Calculated properties

BaCdO$_{2}$ [Pnma, No. 62] by GGA-PBEsol → volume 16.5 Å³/atom; vs expt.: volume 16.86 Å³/atom (diffraction)